Calculated properties

A neutral Mg vacancy (next to 6 Mg, 4 Pt and 2 Zr) in Mg3ZrPt2 in Pmc21 (24-atom cell) was studied in r2SCAN meta-GGA, where its average outward breathing displacement of the defect's nearest neighbours equals -0.026 Å and its largest displacement magnitude among host-lattice atoms equals 0.904 Å.
Within r²SCAN+SOC, Ir5 Ti1 in Cmmm is found to have a density of electronic states g(E) within roughly 0.2 eV on either side of the Fermi level of 0.782 states/eV per atom.
When K2NiF4 (I4/mmm) is measured, the volume is 14.99 Å³/atom (diffraction). layered perovskite potassium tetrafluoronickelate(II) was studied in r2SCAN meta-GGA (remark: not the ground state), where its volume per atom equals 14.9 A^3/atom.
A freestanding sheet of As1 P1 in P2₁/m (3 layers) was studied in rVV10, where its E_vac − E_VBM equals 5.00 eV.
The (100) facet of Nb1 O8 Ti1 W2 in Cmmm (10.1 Å film) was studied in MS1, where its density of electronic states g(E) within roughly 0.2 eV on either side of the Fermi level equals 0.300 states/eV per atom.
A (010) film of IrRhAl4 (about 7 Å thick (on the ordered crystal's own axes), with Co for the outermost Al) was studied in HSE06 hybrid DFT, where its vacuum work function equals 4.38 eV.
Within r2SCAN meta-GGA, the (010) facet of dithallium tritelluride in C2/c (12.9 Å film) is found to have an EA of 3.86 eV.
Within r2SCAN meta-GGA, the (11-20) surface of LuAgTe2 in P-3m1 (10.6 Å film) is found to have a surface energy of 0.56 J/m².
Within DFT (PBEsol), ordered In₀.₅Al₀.₅Se in P1̄ is found to have an a-axis length of 6.141 Å, a unit-cell edge length b of 6.292 Å, a c of 6.856 Å, a theoretical density of 4.814 g/cc, a mean nearest-neighbor separation of 2.563 Å and a minimum interatomic distance of 2.404 Å.
The (001) facet of Cu1 Mn4 S8 in F4̄3m (4.6 Å film) was studied in HSE06 hybrid DFT (remark: not the ground state; doubtful: it includes the strain energy of another functional's geometry), where its surface energy equals 0.28 J/m².
Within DFT-LDA, the (0001) facet of Co2 Ga2 Sn1 in P3̄m1 (9.7 Å film) (remark: doubtful: it includes the strain energy of another functional's geometry) is found to have a surface energy of 1.68 J/m².
Within DFT (PBEsol), Fe2CoAl in F-43m is found to have a density of electronic states g(E) within roughly 0.2 eV on either side of the Fermi level of 0.780 states/eV per atom, a mean Fermi velocity ⟨vF⟩ of 2.288 10⁵ m/s, a spin polarization P close to the Fermi level of -26.36 %, a Voigt–Reuss–Hill shear modulus of 101.5 GPa, a VRH Young's modulus of 260.4 GPa and a C11 of 269.5 GPa.
Within DFT (PBEsol), HfFeRhAl in F-43m is found to have a ν (Hill average) of 0.271, a longitudinal wave velocity of the polycrystalline aggregate of 5.697 km/s, an isotropic aggregate VS of 3.193 km/s and a Debye temperature from elastic constants of 437.5 K.
The (010) facet of Ca3 Ni2 Sn4 in C2/m (6.8 Å film) was studied in BEEF-vdW (remark: doubtful: it includes the strain energy of another functional's geometry), where its surface energy equals 0.81 J/m².
The (010) facet of Au1 Cu4 in Immm (3.5 Å film) was studied in HSE06 hybrid DFT (remark: doubtful), where its density of electronic states g(E) within roughly 0.2 eV on either side of the Fermi level equals 0.275 states/eV per atom.
Within r²SCAN+SOC, a neutral Au vacancy in BaAuCu in P-6m2 (24-atom cell, from the pure elements) is found to have a defect formation energy of 1.74 eV.
F on the O site (F_O) (site 4 of 4) in Ba2 Nb5 O9 in P4/mmm (1 in 18) was studied in DFT (PBEsol), where its density of electronic states g(E) within roughly 0.4 eV on either side of the Fermi level equals 0.252 states/eV per atom.
Within r2SCAN meta-GGA, NbCoTe2 in P3m1 is found to have a computed widest band gap in the vicinity of the Fermi level of 0.556 eV and a computed HOMO-LUMO gap of 0.556 eV.
Within DFT-LDA, neutral antisite Se on the Sb sublattice (Se_Sb) (site 2 of 4) in Bi2 Sb4 Se4 Te5 in P1 (30-atom cell, from the pure elements) (remark: doubtful: it includes the strain energy of another functional's geometry) is found to have a defect formation energy of 1.28 eV.
Al3 Cr1 in P6₃/mmc was studied in r2SCAN meta-GGA (remark: doubtful), where its orbital moment of the most magnetic element equals -0.004 μ_B.
The (110) facet of Mo1 Nb2 Zr1 in P4/mmm (6.8 Å film) was studied in HSE03, where its density of electronic states g(E) within roughly 0.2 eV on either side of the Fermi level equals 1.019 states/eV per atom.
Br substituting for Se (site 1 of 4) in In7GaSe4S4 in P1 (1 in 8) was studied in DFT-LDA (remark: doubtful: the moment doesn't fit the electron count, so bands are partly filled on this k-mesh), where its total magnetic moment per cell equals 0.556 μ_B and its largest local magnetic moment (spin contribution) equals 0.036 μ_B.
A neutral Si vacancy in willemite-II Si3N4 in I-43d (28-atom cell) was studied in r²SCAN+D3(BJ), where its total magnetic moment per cell equals 4 μ_B and its largest local magnetic moment (spin contribution) equals 0.273 μ_B.
A freestanding sheet of Pt1 Se6 Sn2 in P3̄1m (1 layer) was studied in HSEsol, where its computed band-gap energy equals 2.08 eV.
Within r²SCAN+SOC, the (001) facet of Ag1 Au2 Cu2 Pd2 in C2/m (17.7 Å film) is found to have a vacuum work function of 4.78 eV.
The (001) facet of Ir4 Ni1 Ru4 in I4/mmm (3.8 Å film) was studied in r2SCAN meta-GGA, where its vacuum work function equals 5.24 eV.
Within DFT (PBEsol), Re on the Hf site (Re_Hf) (12-fold site) in Hf5 Te4 in I4/m (1 in 15) is found to have a density of electronic states g(E) within roughly 0.4 eV on either side of the Fermi level of 0.555 states/eV per atom.
Within HSE06 hybrid DFT, the (100) surface of LaZnAl in C2/m (7.6 Å film) (remark: doubtful: it includes the strain energy of another functional's geometry) is found to have a surface energy of 1.27 J/m².
Within r²SCAN+SOC, the (010) surface of SrZn2F6 in C2/m (4.0 Å film) is found to have a surface energy of 0.47 J/m².
The (010) facet of Ni1 P1 S1 in P2₁/c (5.5 Å film) was studied in DFT (PBEsol), where its surface energy equals 0.81 J/m².
A neutral vacancy on the S sublattice (V_S) (site 2 of 6) in Hg1 Mg1 S6 Zn4 in P3m1 (36-atom cell) was studied in PBEsol+D3(BJ), where its computed widest band gap in the vicinity of the Fermi level equals 1.208 eV and its computed HOMO-LUMO gap equals 1.208 eV.
body-centered cubic gold was studied in DFT (PBEsol), where its density of electronic states g(E) within roughly 0.4 eV on either side of the Fermi level equals 0.281 states/eV per atom.